When a sheet of VSn₂S₆ (biaxially strained in plane by +2%) is calculated with WC (remark: doubtful), the DOS within ~0.2 eV of E_F is 0.426 states/eV per atom.
When Rh₅Ni₃ (space group Cmm2, No. 35) (constrained to the Pt₅Ni₃ lattice) is calculated with PBE, the DOS within ~0.2 eV of E_F is 1.825 states/eV per atom, the spin polarisation near the Fermi level is -7.41 % and the maximum atom-resolved spin moment is 0.653 μB.
We ran r2SCAN on zirconium mononitride (space group P6₃/mmc, No. 194) (biaxial ε_∥ = +1.6%, (0001) plane) and found that its DOS within ~0.2 eV of E_F is 0.256 states/eV per atom, its strain energy per atom is 11.04 meV atom⁻¹ and its mean in-plane stress (negative in compression) is 9.236 GPa.
We ran r2SCAN+D3(BJ) on copper(I) gallium oxide (space group I4mm, No. 107) (pressurized to 8 GPa) and found that its DOS within ~0.2 eV of E_F is 0.318 states/eV per atom and its ⟨v_F⟩ is 4.725 10⁵ m/s.
When VNbCN (space group R3m, No. 160) (biaxial ε_∥ = -0.8%, (0001) plane) is calculated with PBE, the DOS within ~0.2 eV of E_F is 0.436 states/eV per atom, the ⟨v_F⟩ is 4.542 10⁵ m/s, the strain energy per atom is 2.388 meV atom⁻¹ and the mean in-plane stress (negative in compression) is -4.696 GPa.
We ran LDA on VMo₂S₃Se₃ (space group P3m1, No. 156) and found that its DOS within ~0.2 eV of E_F is 0.339 states/eV per atom, its spin polarisation near the Fermi level is -8.22 % and its maximum atom-resolved spin moment is 0.208 μB.
We ran PBEsol on PtNi₃SiGe₃ (space group Pm, No. 6) (biaxial ε_∥ = +1.6%, (001) plane) and found that its DOS within ~0.2 eV of E_F is 0.297 states/eV per atom, its strain energy per atom is 5.213 meV atom⁻¹ and its mean in-plane stress (negative in compression) is 3.840 GPa.
When NbMoN₂ (space group P3̄m1, No. 164) (uniaxially strained by -3% along [0001]) is calculated with PBE, the DOS within ~0.2 eV of E_F is 0.402 states/eV per atom and the uniaxial stress σ (positive in tension) is -21.27 GPa.
We ran r2SCAN+rVV10 on HfTa2NbC4 (space group Cm) (-2.25% biaxial strain in the (001) plane) and found that its DOS within ~0.2 eV of E_F is 0.292 states/eV per atom.
When NiAs-type SnCu (space group P63/mmc) (-4.5% uniaxial strain along [0001], other dimensions held) is calculated with PBEsol, the DOS within ~0.2 eV of E_F is 0.303 states/eV per atom, the ⟨v_F⟩ is 11.91 10⁵ m/s and the uniaxial stress σ (positive in tension) is -9.661 GPa.
When rhombohedral BFO (uniaxially strained by +1% along [112̄0]) is calculated with PBE (remark: not the ground state), the DOS within ~0.2 eV of E_F is 0.605 states/eV per atom, the spin polarisation near the Fermi level is -57.46 %, the maximum atom-resolved spin moment is 3.369 μB, the strain energy per atom is 0.401 meV atom⁻¹ and the uniaxial stress σ (positive in tension) is 1.162 GPa. As measured, BiFeO3 (R3c) has an ordered moment of 3.9 μB (for Fe, give or take 0.2, including the spin that spreads onto neighbouring oxygen, at 5 K, by inelastic neutron scattering, on a single crystal).
When SbGaSeTe₂ (space group R3m, No. 160) is calculated with PBE+D3(BJ), the DOS within ~0.2 eV of E_F is 0.179 states/eV per atom.
When AgAu₂ (space group Cmcm, No. 63) (biaxial ε_∥ = +1%, (001) plane) is calculated with vdW-DF2, the DOS within ~0.2 eV of E_F is 0.272 states/eV per atom.
When Fe₂RhCo (space group Cmmm, No. 65) (biaxial ε_∥ = +1%, (100) plane) is calculated with PBE, the DOS within ~0.2 eV of E_F is 0.813 states/eV per atom, the spin polarisation near the Fermi level is -66.88 % and the maximum atom-resolved spin moment is 3.013 μB.
When Cd₃SeTe₂ (space group P3̄m1, No. 164) is calculated with LDA, the DOS within ~0.2 eV of E_F is 0.374 states/eV per atom.
When nickel monoboride (space group P6₃/mmc, No. 194) (biaxial ε_∥ = +1%, (0001) plane) is calculated with PBEsol, the DOS within ~0.2 eV of E_F is 0.551 states/eV per atom, the ⟨v_F⟩ is 3.835 10⁵ m/s, the strain energy per atom is 1.367 meV atom⁻¹ and the mean in-plane stress (negative in compression) is 2.829 GPa.
We ran PBEsol on Li₂AgIn (space group F4̄3m, No. 216) and found that its DOS within ~0.2 eV of E_F is 0.319 states/eV per atom and its ⟨v_F⟩ is 10.42 10⁵ m/s.
When NbTaN2 (space group P-3m1) is calculated with PBEsol, the DOS within ~0.2 eV of E_F is 0.261 states/eV per atom, the ⟨v_F⟩ is 4.686 10⁵ m/s, the G_VRH is 204.9 GPa, the E_VRH is 512.3 GPa, the elastic tensor component C11 is 525.9 GPa and the elastic tensor component C12 is 281.9 GPa.
When NbTiN (space group Pmn2₁, No. 31) (constrained to the HfTiN lattice) is calculated with r2SCAN, the DOS within ~0.2 eV of E_F is 0.591 states/eV per atom.
We ran LDA on Si5C3 (space group Cm) (+1.5% shear strain between [001] and [010]) and found that its DOS within ~0.2 eV of E_F is 0.108 states/eV per atom.
We ran PBEsol on RuCuAl₄ (space group Cmmm, No. 65) (biaxial ε_∥ = -1%, (100) plane) and found that its DOS within ~0.2 eV of E_F is 0.325 states/eV per atom, its strain energy per atom is 2.324 meV atom⁻¹ and its mean in-plane stress (negative in compression) is -2.728 GPa.
We ran PBE+D3(BJ) on BiSe₃ (space group R3m, No. 160) and found that its DOS within ~0.2 eV of E_F is 0.704 states/eV per atom and its ⟨v_F⟩ is 6.169 10⁵ m/s.
When Ta2NbN3 (space group P-6) is calculated with revPBE (remark: doubtful), the DOS within ~0.2 eV of E_F is 0.111 states/eV per atom.
We ran PBE+D3(BJ) on SnSeTe (space group P3m1, No. 156) and found that its DOS within ~0.2 eV of E_F is 0.460 states/eV per atom and its ⟨v_F⟩ is 5.962 10⁵ m/s.
When CrTaS₄ (space group P6̄m2, No. 187) (ε_biax = +4.5% in the (0001) plane, all other strains zero) is calculated with LDA, the DOS within ~0.2 eV of E_F is 0.609 states/eV per atom.
When Ta (space group Fm-3m) is calculated with PBEsol, the DOS within ~0.2 eV of E_F is 1.202 states/eV per atom, the ⟨v_F⟩ is 5.714 10⁵ m/s and the energy relative to bcc is 260.0 meV atom⁻¹.
When titanium monosilicide (space group Fm3̄m, No. 225) is calculated with LDA, the DOS within ~0.2 eV of E_F is 0.299 states/eV per atom and the ⟨v_F⟩ is 3.589 10⁵ m/s.
We ran WC on WNbC2 (space group R-3m) and found that its DOS within ~0.2 eV of E_F is 0.424 states/eV per atom and its ⟨v_F⟩ is 6.903 10⁵ m/s.
We ran r2SCAN on CuIn₂SnO₆ (space group P6̄m2, No. 187) and found that its DOS within ~0.2 eV of E_F is 0.092 states/eV per atom, its spin polarisation near the Fermi level is -54.11 % and its maximum atom-resolved spin moment is 0.720 μB.
We ran r2SCAN on Re2AgGa (space group P4/mmm) (at 8 GPa) and found that its DOS within ~0.2 eV of E_F is 0.799 states/eV per atom and its ⟨v_F⟩ is 4.675 10⁵ m/s.
We ran PBEsol on Hg₃Sb (space group Fm3̄m, No. 225) and found that its DOS within ~0.2 eV of E_F is 0.479 states/eV per atom and its ⟨v_F⟩ is 7.926 10⁵ m/s.
When Ag₃Ga₃Sn₂ (space group Pmm2, No. 25) is calculated with PBEsol+D3(BJ), the DOS within ~0.2 eV of E_F is 0.396 states/eV per atom.